First-principles data

Q: What does HSE give for AgCd2InS4 (No. 121)?
A: The calculated energy gap is 1.76 eV.

Q: What does BEEF-vdW give for SrPt3P (No. 107)?
A: The calculated energy gap is 0.00 eV.
In the lab, SrPt3P (P4/nmm) shows a band gap of 0 eV (a metal, no gap).

Task: estimate the HSE result for SnGeTe (No. 129).
Answer: calculated energy gap 0.00 eV

Q: What does GFN1-xTB (tight binding) give for zinc-blende boron phosphide (-1.2% uniaxial strain along [001])?
A: The calculated energy gap is 1.91 eV.
Experiment gives unstrained BP (F-43m) a band gap of 2.0 eV (300 K).

Task: estimate the r²SCANh result for YScO4 (No. 8) (-1% biaxial strain in the (010) plane).
Answer: calculated energy gap 5.13 eV

Task: estimate the HSE result for kesterite-type CZGS.
Answer: calculated energy gap 2.00 eV
Measurements on it find a band gap of 2.25 eV (single crystal, spectroscopic ellipsometry at room temperature).

Q: What does PBEsol+D3(BJ) give for Li2TeIBr5 (No. 8) (-1% uniaxial strain along [100])?
A: The calculated energy gap is 1.75 eV.

Q: What does optB88-vdW give for Pd2PtTeS4Se (No. 1)?
A: The calculated energy gap is 0.00 eV.

Q: What does HSE give for Ca2V2O7 (P-1) (+1% biaxial strain in the (001) plane)?
A: The calculated energy gap is 4.51 eV.
Measurements on unstrained Ca2V2O7 (P-1) find a band gap of 2.67 eV (powder, UV-visible absorption edge).

Q: What does HSEsol give for TiSn3Se8 (No. 10) (+3.6% uniaxial strain along [100], other dimensions held)?
A: The calculated energy gap is 0.00 eV.

Q: What does HSE give for Ti5Au (No. 65)?
A: The calculated energy gap is 0.00 eV.

Q: What does DSH give for LiNa2CuO2 (I4/mmm)?
A: The calculated energy gap is 5.12 eV.